DFT results

Formula  Symmetry  Theory  Remark  Calculated band gap [eV]  measured
Y2Pt4ZnAl3  P-4m2  r²SCAN  -  0.00  -
Y5BiS4  C2/m  HSE  -  0.00  -
C11H10O2  P21  HSE  -  3.34  -
Mg(CH2N5)2·4H2O  P-1  HSE  -  5.34  -
KNa2PS4  I-42m  r2SCAN+rVV10  -  2.91  -
In3GaSb4  P-43m  GW (G₀W₀@HSE06)  -  0.39  -
C3H3CsN2O3S  P21/c  HSE  -  5.92  -
Ho2Au2Sn  P42/mnm  HSE  4f levels left out  0.00  -
C4H10CaN2O10  C2/c  HSE  -  5.33  -
Cs4HTeBr  I4mm  HSE  -  2.76  -
Bi2OS2  P4/nmm  GW (G₀W₀@r2SCAN)  -  1.37  band gap 0.99 eV (tetragonal layered, CeOBiS2 type, powder, diffuse reflectance)
Li5CoF8  Cmmm  HSE  -  5.46  -
Ra2PuSnO6  Fm-3m  HSE  -  3.30  -
Mn4NiPd5  C2/m  r²SCAN  -  0.00  -
Nd3FeO6  Cmc21  HSE  4f levels left out  4.27  -
Ba2PI  R-3m  r2SCAN+rVV10  -  1.45  -
C10H12La2O16  P21/c  HSE  -  5.53  -
Ho3AuO6  P-1  HSE  4f levels left out  3.56  -
BaYB12  P4/mmm  r²SCAN  -  0.00  -
MgTi3V5O16  P1  HSE  -  1.04  -
Rb3AgPu2S6  C2/m  HSE  -  1.37  -
tungsten sulfide selenide (WSeS)  P-3m1  GW (G₀W₀@r2SCAN)  -  1.22  WSeS (P3m1): optical gap 1.89 eV (film, 1 layer, 4 K, reflectance contrast and photoluminescence)
ThAsSe  P4/nmm  HSE  -  0.00  band gap 0 eV (metallic, no gap)
HfCuAl  Imm2  r²SCAN  -  0.00  -